- ordered Sn0.5Ge0.5 (#4): PET-OMAD-S (machine-learned potential) V/N 24.9 A^3/atom
- Ru2AgCu3 (#38): DFT (PBEsol) V/N 13.2 A^3/atom
- Y2AsSb (P3m1), at 6 GPa: DFT (r2SCAN) V/N 25.7 A^3/atom
- BaAg2SnSe4 (#3): DFT (PBEsol) V/N 26.0 A^3/atom [measured: BaAg2SnSe4 (I222): volume = 27.81 Å³/atom (298 K, diffraction)]
- C3H5N3O8 (#36): r2SCAN+D3(BJ) V/N 10.0 A^3/atom [measured: volume = 10.48 Å³/atom (293 K, diffraction)]
- TiFe4In (F-43m), +0.8% biaxial strain in the (111) plane: DFT-LDA (remark: doubtful) V/N 12.4 A^3/atom
- V2Nb2S5Se3 (Pm), spins ferromagnetic: rev-vdW-DF2 V/N 19.1 A^3/atom
- lead sulfide (PbS) (#160): HISS V/N 31.6 A^3/atom [measured: PbS (Fm-3m): volume = 25.86 Å³/atom (120 K, diffraction)]
- Pt2Cu2Zn (R-3m): DFT (PBEsol) V/N 13.4 A^3/atom
- NiAu8 (#139), +1% uniaxial deformation along [100]: EAM (force field) V/N 16.4 A^3/atom
- ordered SrZr0.5Hf0.5O3 (#12): SOGGA11 V/N 14.2 A^3/atom
- beta-iron disilicide, under an applied pressure of 4 GPa: PET-OMAD-S (machine-learned potential) V/N 11.9 A^3/atom [measured: FeSi2 (Cmce) at ambient pressure: volume = 12.54 Å³/atom (diffraction)]
- Pb3Zn2Te5 (#166): PET-OMat-S (machine-learned potential) V/N 30.7 A^3/atom
- Ta2Ir5RuGe4 (#139), biaxially strained by +0.8% in the (001) plane: DFT (PBEsol) V/N 14.6 A^3/atom
- RuWO4 (#109): mBEEF V/N 10.9 A^3/atom
- ordered Cd0.5Zn0.5O (#156): DFT (r2SCAN) V/N 14.1 A^3/atom